MgAg2SnSe4 (space group I-42m) was studied in hybrid DFT (HSE06), where its calculated band gap equals 1.06 eV.
Within hybrid DFT (HSE06), the Zr-W-Ir compound ZrWIr6 (space group P-6m2, hexagonal) is found to have a calculated band gap of 0.00 eV.
Within DD-PBE0, K4Br2IClF4 (space group Amm2, orthorhombic) is found to have a calculated band gap of 4.98 eV.
Au2Sn (space group I4/mcm) was studied in hybrid DFT (HSE06), where its calculated band gap equals 0.00 eV.
Within hybrid DFT (HSE06), the calcium thallium iodide CaTl2I4 (space group C2/m, monoclinic) is found to have a calculated band gap of 3.15 eV.
Ti3ZnAl2 (space group Cmmm) was studied in HSE12s, where its calculated band gap equals 0.00 eV.
Within hybrid DFT (HSE06), the tantalum vanadium iridium oxide TaVIr2O8 (space group Immm, orthorhombic) (+1% (001) biaxial strain, out-of-plane dimension fixed) is found to have a calculated band gap of 0.00 eV.
Hf3TaC2N2 (space group P4/mmm, tetragonal) was studied in hybrid DFT (HSE06), where its calculated band gap equals 0.00 eV.
BeCN2 (space group I-42d, tetragonal) was studied in r²SCAN+D4, where its calculated band gap equals 4.86 eV.
Experiment gives InP0.6As0.4 (alloy, F-43m) a band gap of 0.93 eV (film, 4 K, photoluminescence). ordered InP0.6As0.4 (space group Imm2, orthorhombic) was studied in DFT (LDA) (remark: doubtful: the gap is so narrow that the bands may be crossed or inverted), where its calculated band gap equals 0.07 eV.
Within hybrid DFT (HSE06), the Nb-Ir compound NbIr3 (space group P63/mmc, hexagonal) (with the lattice vectors of WIr3) is found to have a calculated band gap of 0.00 eV.
Mg2ScSn (space group P4/mmm) (-1.2% biaxial strain in the (001) plane) was studied in hybrid DFT (HSE06), where its calculated band gap equals 0.00 eV.
HfPbGe2O8 (space group Cmmm, orthorhombic) (with the lattice vectors of HfSnGe2O8) was studied in hybrid DFT (HSE06), where its calculated band gap equals 2.98 eV.
Within DFT (PBEsol), CsPdO6Br (space group P312, trigonal) is found to have a calculated band gap of 1.44 eV.
Within r²SCAN+SOC, the Ba-Au compound BaAu3 (space group R-3m, rhombohedral) is found to have a calculated band gap of 0.00 eV.
Within SCAN0, the magnesium cadmium sulfide Mg2Cd5S7 (space group R3m, rhombohedral) is found to have a calculated band gap of 3.41 eV.
In2AsPSe8 (space group P1, triclinic) was studied in HSE06+D3(BJ), where its calculated band gap equals 1.15 eV.
the iron gallium silicide Fe3GaSi2 (space group P6/mmm, hexagonal) (+1.6% (0001) biaxial strain, out-of-plane dimension fixed) was studied in AM05, where its calculated band gap equals 0.00 eV.
the Ni-Cu compound Ni5Cu (space group P4/mmm, tetragonal) was studied in BEEF-vdW, where its calculated band gap equals 0.00 eV.
Within hybrid DFT (HSE06), the scandium silver fluoride Sc2AgF8 (space group C2/m, monoclinic) is found to have a calculated band gap of 0.00 eV.
HfTeH2 (space group R3m, rhombohedral) was studied in hybrid DFT (HSE06), where its calculated band gap equals 0.82 eV.
Au2HgPbTe4 (space group I-42m) was studied in DFT (r2SCAN), where its calculated band gap equals 0.00 eV.
W2SnS3Se3 (space group Cm, monoclinic) was studied in HSE06+D3(BJ), where its calculated band gap equals 0.80 eV.
Within hybrid DFT (HSE06), HgZnTe2 (space group R3m) is found to have a calculated band gap of 0.68 eV.